Calculated properties

Within PBEsol, Ge4SeTe3 (P4/mmm) is found to have a lowest optical phonon at the zone centre (negative if imaginary) of -99.97 cm⁻¹.
AuCu (Pmma) was studied in EAM (force field), where its volume equals 14.1 Å³/atom. Experiment gives AuCu (P4/mmm) a volume of 14.39 Å³/atom (diffraction).
NaLiSrSiO<sub>4</sub> (I-4) (-3% biaxial strain in the (001) plane) was studied in GW (G0W0 from PBE), where its calculated band gap equals 7.14 eV.
ordered In₀.₂₅Ga₀.₂₅Al₀.₅Sb₀.₅As₀.₅ (#8) (+2.4% uniaxial deformation along [010]) was studied in PET-MAD-S 1.6 (machine-learned potential) (remark: without LO-TO splitting), where its highest zone-center phonon equals 336 cm-1.
Within MACE-MPA-0 (machine-learned potential), LaAgOSe (P4/nmm) (+2% uniaxial strain along [001]) (remark: without LO-TO splitting) is found to have a highest zone-center phonon of 426 cm-1.
Sr2ScO3H (I4mm) (on the lattice of Sr2AlO3H) was studied in HSE06, where its calculated smallest direct gap equals 5.740 eV.
YTlSe2 (P63/mmc) (-2% biaxial strain in the (0001) plane) was studied in PBEsol, where its energy relative to the unstrained cell equals 5.615 meV/atom and its mean in-plane stress, positive in tension equals -1.662 GPa.
trirutile magnesium tantalate (-1.5% biaxial strain in the (001) plane) was studied in r²SCAN, where its lowest optical phonon at the zone centre (negative if imaginary) equals 31.07 cm⁻¹, its mean electronic relative permittivity equals 4.703, its long-wavelength refractive index (mean over directions) equals 2.169 and its birefringence (extraordinary less ordinary index) equals 0.107. As measured, unstrained MgTa2O6 (P42/mnm) has a refractive index of 2.18 (along c, direct focusing in a polarizing microscope).
Within OFR2, tetragonal dimolybdenum nitride is found to have a density of states within about 0.2 eV of the Fermi level of 0.691 states/eV per atom.
Within PBEsol, ordered Si<sub>0.5</sub>Sn<sub>0.5</sub> (Pnnm) is found to have a formation energy of 0.12 eV/atom.
Li<sub>2</sub>ThGeSe<sub>3</sub>S (Pm) was studied in r²SCAN, where its formation energy equals -1.35 eV/atom.
Within HSE06, Sc<sub>2</sub>AlN<sub>3</sub> (C2/m) (+0.75% shear strain between [010] and [100]) is found to have a calculated band gap of 1.39 eV.
Within MACE-MPA-0 (machine-learned potential), Pd2PtSn (P4/mmm) (-1.5% biaxial strain in the (001) plane) is found to have a volume of 16.5 Å³/atom.
tetragonal ordered In$_{0.25}$Ga$_{0.25}$Al$_{0.5}$Sb (#111) was studied in LDA, where its electron effective mass equals 0.12 m_e.
Within rev-vdW-DF2, ZrNbV4 (F-43m) (on the lattice of TaNbV4) is found to have a density of states within about 0.2 eV of the Fermi level of 1.536 states/eV per atom.
Within ωB97X, Zn<sub>2</sub>CdHgS<sub>3</sub>Se (Amm2) (+2.25% biaxial strain in the (100) plane) is found to have a calculated band gap of 5.78 eV.
Within HSE06+BSE, perovskite bismuth indate (Pna2<sub>1</sub>) is found to have a binding energy of the lowest direct exciton of 0.395 eV, an energy of the lowest bright exciton of 3.898 eV and a refractive index at 589 nm with excitons of 2.578.
Within r²SCAN, orthorhombic tin monosulfide (Pnma) (remark: without LO-TO splitting) is found to have a highest zone-center phonon of 295 cm-1.
SrCaNBr (P6<sub>3</sub>mc) was studied in r2SCAN+D4, where its lowest optical phonon at the zone centre (negative if imaginary) equals 52.14 cm⁻¹, its mean electronic relative permittivity equals 4.580, its long-wavelength refractive index (mean over directions) equals 2.140 and its birefringence (extraordinary less ordinary index) equals -0.041.
Within HSE06+D3(BJ), Ti<sub>4</sub>AsPS<sub>4</sub> (P2/m) is found to have a calculated band gap of 0.00 eV.
Hf<sub>2</sub>TiN (Immm) was studied in rVV10 (remark: doubtful: it includes the strain energy of another functional's geometry), where its formation energy equals -0.93 eV/atom.
ZrFe<sub>3</sub>Co<sub>2</sub> (Imm2) was studied in PBEsol, where its Poisson's ratio (Hill average) equals 0.307, its longitudinal speed of sound in a polycrystal equals 5.907 km/s, its transverse speed of sound in a polycrystal equals 3.119 km/s and its elastic Debye temperature equals 447.8 K.
Within r2SCAN+SOC, Sc2ZnAl (Cmmm) is found to have a density of states within about 0.4 eV of the Fermi level of 0.571 states/eV per atom.
Within PBEsol+D4, Na<sub>2</sub>MgSiSe<sub>4</sub> (I-42m) (on the lattice of Na2CdSiSe4) is found to have a lowest optical phonon at the zone centre (negative if imaginary) of 78.60 cm⁻¹, a mean electronic relative permittivity of 5.895, a long-wavelength refractive index (mean over directions) of 2.428 and a birefringence (extraordinary less ordinary index) of 0.156.
Within r2SCAN+D3(BJ), Fr<sub>2</sub>AsOCl<sub>4</sub>F (I4mm) is found to have a hole mass (harmonic mean over directions) of 6.311 m_e.
Within HSE06, LiCaBN<sub>2</sub> (I-4m2) is found to have a density of 1.761 g/cm³, a mean distance to the nearest neighbour of 1.726 Å, a lattice constant a of 4.248 Å, a lattice constant c of 8.968 Å and a mean distance from the Li site to its 4 nearest neighbours of 2.309 Å.
Within PBEsol, Hg<sub>7</sub>Se<sub>6</sub>Te (R3m) is found to have an elastic constant C44 of 12.17 GPa, a Poisson's ratio (Hill average) of 0.371, a longitudinal speed of sound in a polycrystal of 2.918 km/s, a transverse speed of sound in a polycrystal of 1.320 km/s and an elastic Debye temperature of 143.3 K.
Within PBEsol, Mg<sub>2</sub>HfZrN<sub>4</sub> (P2/m) is found to have an elastic Debye temperature of 649.0 K.
Within r²SCAN, ordered Sn<sub>0.5</sub>Ge<sub>0.5</sub> (Imm2) (remark: without LO-TO splitting) is found to have a highest zone-center phonon of 251 cm-1.
Ni<sub>2</sub>In<sub>3</sub> (P-3m1) (+2% biaxial strain in the (11-20) plane, other dimensions held) was studied in PBEsol, where its density of states within about 0.2 eV of the Fermi level equals 0.341 states/eV per atom, its energy relative to the unstrained cell equals 10.44 meV/atom and its mean in-plane stress, positive in tension equals 4.610 GPa.
Within PBEsol, Zn<sub>4</sub>Se<sub>2</sub>STe (I-42m) (remark: doubtful) is found to have a static dielectric constant of 10.5.
SrRhZnAl<sub>2</sub> (I4mm) was studied in PET-OMat-S (machine-learned potential), where its lowest optical phonon at the zone centre (negative if imaginary) equals 99.69 cm⁻¹.